Simulation summary

LAK predicts that InAlTe2 [Cm] has a calculated band gap of 0.95 eV. r²SCAN predicts that O<sub>2</sub>V [Fmm2, orthorhombic] (on the lattice of TaO2) has a net magnetic moment of 0.33 μB/atom. Measurements on Tl3U (Pm-3m) find a volume of 25.54 Å³/atom (diffraction). PBEsol gives L12 Tl<sub>3</sub>U a volume of 25.2 Å³/atom. MACE-MPA-0 (machine-learned potential) predicts that Ta12Os3Ir [I4/mmm] has a shear modulus (Hill average) of 90.03 GPa, a Young's modulus (Hill average) of 244.7 GPa, an elastic constant C11 of 389.8 GPa, an elastic constant C12 of 252.5 GPa, an elastic constant C13 of 222.8 GPa and an elastic constant C33 of 429.5 GPa. r²SCAN predicts that Mn<sub>3</sub>NbZn<sub>8</sub> [P3m1, trigonal] (on the lattice of Ti3NbZn8) has a net magnetic moment of 0.79 μB/atom. HSE06 predicts that AlFe<sub>2</sub>Ir<sub>2</sub>SnTi<sub>2</sub> [P-4m2, tetragonal] has a net magnetic moment of 0.12 μB/atom. PET-OMat-S (machine-learned potential) gives IrRu<sub>3</sub>W<sub>4</sub> [Fmm2, orthorhombic] a volume of 15.1 Å³/atom. r²SCAN predicts that ordered Cs<sub>2</sub>AgAs<sub>0.5</sub>Sb<sub>0.5</sub> [Amm2, orthorhombic] (remark: doubtful) has a mean electron effective mass of 0.42 m_e.